K2Fe2(SO4)3 (space group P212121)
functional: r2SCAN+U
average volume per atom: 13.2 Å³/atom
measured: K2Fe2(SO4)3 (P213): volume = 13.18 Å³/atom (293 K, diffraction)

Y2NiAu (space group P21/m)
functional: r2SCAN
imaginary dielectric function ε2 (interband only) at 3 eV: 8.1
imaginary dielectric function ε2 (interband only) at 5 eV: 4.4

trigonal AgRuF6 (space group #163)
functional: r2SCAN shifted to the HSE06 gap
calculated E_onset − Eg: 0.01 eV
lowest photon energy with direct absorption coefficient α_dir ≥ 10 μm⁻¹: 2.10 eV
direct absorption coefficient at 589 nm: 11 per μm
ideal solar cell efficiency for a 0.5 μm thick absorber with direct absorption only: 17.9 %

AgZn3Al4 (space group C2/m)
functional: r2SCAN
imaginary dielectric function ε2 (interband only) at 0.5 eV: 169
imaginary dielectric function ε2 (interband only) at 0.75 eV: 96
imaginary dielectric function ε2 (interband only) at 1 eV: 75
imaginary dielectric function ε2 (interband only) at 1.25 eV: 64
imaginary dielectric function ε2 (interband only) at 1.5 eV: 47
imaginary dielectric function ε2 (interband only) at 2 eV: 28

monoclinic NbPd4Ge (space group #15)
functional: r2SCAN
Pd–Ge nearest-neighbor distance: 2.54 Å
Nb–Pd nearest-neighbor distance: 2.72 Å

antiperovskite Co3SnC
functional: r2SCAN
number of 2p electrons per carbon atom in filled states: 3.5
occupied C 2p band center relative to the Fermi level: -5.86 eV

monoclinic Zr4SnTe5 (space group #12)
functional: r2SCAN+rVV10
Re(ε) at 633 nm: 4.9
imaginary dielectric function ε2(633 nm): 12

hexagonal LiN3·H2O (space group #193)
functional: r2SCAN shifted to the HSE06 gap
static refractive index n(0): 1.74
high-frequency dielectric constant: 3.04
refractive index at a wavelength of 589 nm: 1.78
Δn(λ → ∞): 0.445
double refraction for 589 nm light: 0.486
νd: 27

monoclinic CH3OSCl (space group #14)
functional: r2SCAN+rVV10
mean net atomic charge of C from Bader analysis: -0.22 e
mean net atomic charge of H from Bader analysis: 0.11 e
mean net atomic charge of O from Bader analysis: -1.29 e
mean net atomic charge of S from Bader analysis: 1.52 e
mean net atomic charge of Cl from Bader analysis: -0.34 e

monoclinic Nd(OH)2Cl (space group #11)
functional: r2SCAN
Vzz at the Cl nucleus: 2.56 ×10²¹ V/m²
EFG asymmetry (Cl): 0.76
Cl NQCC (absolute value): 5.06 MHz
highest Cl NQR frequency: 2.76 MHz

tetragonal Ti2MnCoPt2Ga2 (space group #115)
functional: r2SCAN
Ti local moment: -0.27 Bohr magnetons
Mn local moment: 3.42 Bohr magnetons
Co local moment: -1.71 Bohr magnetons

monoclinic Na2MnP5O15 (space group #11)
functional: r2SCAN+U
number of 3d electrons per manganese atom in filled states: 4.8
Mn 3d-band center vs. VBM (occupied states): -3.37 eV
number of 3p electrons per phosphorus atom in filled states: 1.1
P 3p-band center vs. VBM (occupied states): -6.03 eV
number of 2p electrons per oxygen atom in filled states: 5.0
O 2p-band center vs. VBM (occupied states): -3.22 eV

tetragonal Sc5Ru4Al (space group #123)
functional: r2SCAN
plasma frequency: 5.51 eV
RMS Fermi velocity: 6.07 ×10⁵ m/s
ρλ: 10.6 ×10⁻¹⁶ Ω m²
lowest free-carrier plasma energy: 4.55 eV
largest principal plasma frequency: 5.93 eV
best-axis ρλ: 9.08 ×10⁻¹⁶ Ω m²

K2NaHoCl6 (space group P21/c)
functional: r2SCAN+rVV10 shifted to the HSE06 gap
remark: 4f levels left out
lowest photon energy with direct absorption coefficient α_dir ≥ 1 μm⁻¹: 7.06 eV
calculated E_onset − Eg: 0.03 eV
lowest photon energy with direct absorption coefficient α_dir ≥ 10 μm⁻¹: 7.14 eV
direct absorption coefficient at 589 nm: 0.00 per μm
ideal solar cell efficiency for a 0.5 μm thick absorber with direct absorption only: 0.0 %

trigonal K2LiRhCl6 (space group #164)
functional: HSE06
calculated smallest valence-to-conduction band separation at the same k-point: 3.34 eV
calculated SOC-corrected band gap: 3.28 eV

cubic Ho3YN4 (space group #221)
functional: r2SCAN
remark: 4f levels left out
ΔE_hull: 2 meV atom⁻¹
mass density: 9.24 g/cc